Computed values

tetragonal As2BaMn2 (I4/mmm), r2SCAN-optimized structure by G₀W₀@r2SCAN => calculated least direct gap 0.92 eV
chalcopyrite CuGaS2 (I-42d) by PBEsol, harmonic, on the crystal relaxed again in that => highest phonon at Γ with LO-TO splitting 381 cm⁻¹
cubic BeTe (F-43m) by BLYP => calculated least direct gap 3.50 eV; vs measured: smallest direct gap = 4.1 eV (zinc blende, 300 K, optical reflection)
cubic B6La (Pm-3m) by HSE06 => volume 10.1 Å³/atom; vs measured: volume = 10.26 Å³/atom (diffraction)
orthorhombic Ag2GeS3 (Cmc2_1) by r2SCANh => formation energy -0.33 eV/atom; vs measured: formation enthalpy = -198 kJ/mol, or -0.342 eV/atom (298 K, EMF)
dimorphite (As4S3) by OFR2 => bulk modulus 11 GPa; vs measured: bulk modulus = 17 GPa (β, 298 K, isothermal)
B20 ReSi by vdW-DF2 => volume 14.8 Å³/atom; vs measured: volume = 13.61 Å³/atom (diffraction)
orthorhombic InLaO3 (Pnma), r2SCAN-optimized structure by r2SCAN0 => calculated band gap 5.46 eV
CrB-type HfPt by MACE-MPA-0 (a learned potential that was trained on PBE), at its own relaxed structure and not DFT's => volume 18.9 Å³/atom; vs measured: HfPt (Pm-3m): volume = 16.85 Å³/atom (diffraction)
BaNd2ZnO5 (I4/mcm) by BLYP => electronic permittivity 4.64
hcp Ho (P63/mmc) by PBE+D3 => volume 30.1 Å³/atom; vs measured: volume = 31.12 Å³/atom (diffraction)
orthorhombic CuK2NbS4 (Fddd) by rev-vdW-DF2 => formation energy -1.11 eV/atom